K4P4O12·2H2O (P-1): theory against experiment

Volume
- lab: 14.23 Å³/atom (diffraction)
- calculated, DFT (r2SCAN): 14.15 Å³/atom